Calculated properties

According to r2SCAN+rVV10, orthorhombic SiS2 (space group Ibam) has an average volume per atom of 24 Å^3/atom. Experiment gives it a volume of 24.65 Å³/atom (diffraction).
According to revPBE, layered LiVO2 (space group R-3m) has an a of 2.895 angstrom and a unit-cell edge length c of 15.034 angstrom. Experimentally, it has a = 2.841, c = 14.75 Å (layered).
At the BEEF-vdW level, K2CuIn3Se6 (space group C2/c) shows an average volume per atom of 31 Å^3/atom. In experiments on it, the volume is 28.88 Å³/atom (293 K, diffraction).
At the LAK level, KAsSe2 (space group Cc) shows an a of 7.850 angstrom, a lattice parameter b of 10.737 angstrom, a unit-cell edge length c of 12.923 angstrom and a unit-cell angle β of 108.77 degrees.
At the r2SCAN+D3 level, Sm2Mn3Sb4S12 (space group C2/m) (remark: D3 may have made this false; in its own antiferromagnetic order; 4f moments left out) shows a net magnetization of 0.0 μB per atom.
According to r2SCAN+rVV10, InP has an isotropic shear modulus of 33.9 GPa, a polycrystalline Young's modulus E of 87.7 GPa, an isotropic Poisson ratio ν of 0.293, a second-order elastic constant C11 of 99.7 GPa, a second-order elastic constant C12 of 56.2 GPa and a second-order elastic constant C13 of 56.2 GPa. Experiment gives it a shear modulus of 34.3 GPa (isotropic average of measured elastic constants), a Young's modulus of 89 GPa, a Poisson's ratio of 0.369 (zincblende, 300 K, stress and strain within {111} plane; derived from measured elastic constants, ultrasonic wave velocity), a C11 of 101.1 GPa and a C12 of 56.1 GPa.
According to LAK, alpha-ThC2 has an average volume per atom of 16 Å^3/atom. When it is measured, the volume is 14.69 Å³/atom (diffraction).
At the r2SCAN+D4 level, inverse spinel NiFe2O4 (space group Imma) (remark: the highest of several in any direction; with HSE06's ε∞) shows a longitudinal optical phonon frequency at the Γ point of 697 cm⁻¹.
According to LAK, cotunnite (PbCl2) (space group Pnma) has an average volume per atom of 28 Å^3/atom. As measured, PbCl2 (Pnma) has a volume of 25.91 Å³/atom (diffraction).
According to r²SCAN, K2SO4 (space group Pnma) (remark: the highest of several in any direction) has a longitudinal optical phonon frequency at the Γ point of 1175 cm⁻¹.
At the LAK level, LaAuSb2 (space group P4/nmm) shows an enthalpy of formation of -0.7 eV per atom.
According to HSEsol, EuGa2Se4 (space group Fddd) has a theoretical min. direct gap of 2.07 eV.
At the BEEF-vdW level, CdTe shows a theoretical min. direct gap of 0.54 eV. Experimentally, it has a band gap of 1.45 eV (bulk).
At the G0W0 from r2SCAN level, rhombohedral Cs4PbBr6 (on the r2SCAN+rVV10 structure) shows a theoretical min. direct gap of 6.20 eV. As measured, it has an optical gap of 3.94 eV (single crystal, 295 K, optical absorption).
At the LAK level, cubic BAs (space group F-43m) shows a second-order elastic constant C33 of 289 GPa, a second-order elastic constant C44 of 160 GPa and a second-order elastic constant C66 of 160 GPa. Experimentally, BAs (F-43m) has a C44 of 173 GPa (single crystal, 295 K, picosecond interferometry).
At the revTPSS level, orthorhombic BeSiN2 shows a second-order elastic constant C33 of 517 GPa, a second-order elastic constant C44 of 153 GPa and a second-order elastic constant C66 of 180 GPa.